According to PBE0, δ-AlO(OH) in Pmn21, No. 31 has a magnetic moment per atom of 0.00 μB per atom.
At the DFT (r2SCAN) level, LiLuOF2 in Pnma shows a density ρ of 6.66 g/cm3 and an E_coh per atom of 5.81 eV per atom.
According to DFT-PBE, NaBF4 in P6422 has a cell volume per atom of 14.7 Å3/atom. In the lab, NaBF4 (Cmcm) shows a volume of 12.11 Å³/atom (diffraction).
At the r2SCAN+U level, CrVO3 in R32, No. 155 shows a formation enthalpy of -2.44 eV per atom.
At the hybrid DFT (HSE06) level, defect chalcopyrite CdAl2Se4 in I-4 shows a cell volume per atom of 26.2 Å3/atom. Experimentally, it has a volume of 25.20 Å³/atom (diffraction).
According to DFT-PBE, LaPt3B in P4mm, No. 99 has a formation enthalpy of -0.89 eV per atom.
According to DFT (r2SCAN), PbCuO2 in Imma, No. 74 has a largest atomic magnetic moment of 0.54 μB, a spontaneous magnetization of 0.00 T and a magnetic energy difference ΔE = E_other − E_FM (lowest-energy other order) of -80 meV per magnetic atom.
According to DFT (r2SCAN), K4Ag5O10 in P2/m, No. 10 has a density ρ of 4.46 g/cm3, an energy above the lowest-energy combination of other phases of 51 meV per atom, an E_coh per atom of 3.06 eV per atom and a DOS at the Fermi level of 0.33 per eV per atom.